Crystal; Symmetry; System; expt.; Method; Remark; Result
WS2; P21/c; -; -; MACE-MPA-0 (machine-learned potential); -; energy relative to the P42/mnm phase -9.32 meV per atom
CdBi2SnS6; -; sheet; -; DFT-HSE06; -; calculated lowest direct band-gap energy E_dir 1.899 eV
Cu3MgO4; P3m1; -; -; RPBE; doubtful: it includes the strain energy of another functional's geometry; E_f -0.81 eV per atom
CdZnSnO4; Imma; -4.5% uniaxial strain along [100]; -; DFT-PBE; -; calculated E_g 0.57 eV
Ni4SiGe3; Pm; -; -; DFT-PBEsol; -; electronic DOS in a window of about ±0.2 eV centered on the Fermi energy 0.268 states/eV per atom
ZrGe3O8; Immm; -; -; LAK; -; hole effective mass (harmonic mean over directions) 1.602 m₀
Mg2CsRbF6; P4/mmm; -; -; DFT-PBEsol; -; calculated E_g 7.02 eV
PdPt3GeSi3; Pm; at 5 GPa; -; revPBE; -; calculated E_g 0.00 eV
Nb2ScAsS4; P-3m1; -; -; DFT-PBEsol; doubtful: it includes the strain energy of another functional's geometry; E_f -0.92 eV per atom
Ba2FeTaO6; P4/mmm; -; -; DFT (LDA); -; "electronic DOS in a window of about ±0.2 eV centered on the Fermi energy 0.257 states/eV per atom; spin polarization ratio near the Fermi energy -42.29 %; largest local spin magnetic moment μ_spin 2.847 Bohr magnetons"
WCrP2Cl2; P-6m2; at 1.5 GPa; -; rev-vdW-DF2; -; calculated E_g 0.00 eV
AlBiO4; I-4; -; -; PBEsol+D3(BJ); -; calculated lowest direct band-gap energy E_dir 2.046 eV
V2LiO4; Fd-3m; relaxed from Imma; volume 10.00 Å³/atom (295 K, diffraction); MACE-MPA-0 (machine-learned potential); -; V/N 11.0 Å³/atom
FePb2O3; Immm; -; -; DFT-PBEsol; -; net magnetic moment μ 0.51 μB per atom
Ga2TeS; Ima2; (001) in-plane biaxial strain of -1.5%; -; DFT-PBE; -; "longest S–neighbour distance in the first coordination sphere 2.331 Å; out-of-plane strain ε_⊥ for the (001) orientation 2.789 %"
Al5P4As; R3m; -; -; DFT-PBEsol; -; "density 2.651 g/cc; mean NN distance 2.374 Å; unit-cell parameter a 3.895 Å; c 47.72 Å; mean bond length between the Al site and its 4 nearest neighbours 2.386 Å"
L12 TiPt3; Pm-3m; +2.4% biaxial strain in the (001) plane; -; AM05; -; "electronic DOS in a window of about ±0.2 eV centered on the Fermi energy 0.417 states/eV per atom; average v_F 2.699 10⁵ m/s; strain energy 17.09 meV per atom; mean in-plane stress (negative in compression) 7.447 GPa"
SnAg3; P-6m2; at 10 GPa; -; DFT-PBE; -; "electronic DOS in a window of about ±0.2 eV centered on the Fermi energy 0.253 states/eV per atom; average v_F 12.42 10⁵ m/s"
chalcopyrite SnBeAs2; -; ε_[110] = -0.5%, uniaxial; -; DFT-PBEsol; -; "strain energy 0.199 meV per atom; uniaxial stress (tension positive) -0.582 GPa"
PtBi4; P4/nbm; +5.4% shear strain between [110] and [001]; -; PET-OMat-S (machine-learned potential); -; "strain energy 2.172 meV per atom; tangential stress 0.466 GPa"
Bi2Te2Se; -; nanosheet, +1% equibiaxial in-plane strain; -; WC; -; average electron effective mass 0.08 m₀
RhBaSrO4; I4mm; (001) in-plane biaxial strain of -1.2%; -; DFT-PBEsol; doubtful; net magnetic moment μ 0.12 μB per atom
GeSi2; P-3m1; -1% biaxial strain in the (0001) plane; -; GFN1-xTB (tight binding); -; "hole effective mass (harmonic mean over directions) 0.236 m₀; strain energy 2.460 meV per atom; mean in-plane stress (negative in compression) -1.748 GPa"
GeSiO4; R-3m; -; -; DFT-PBE; -; E_f -2.11 eV per atom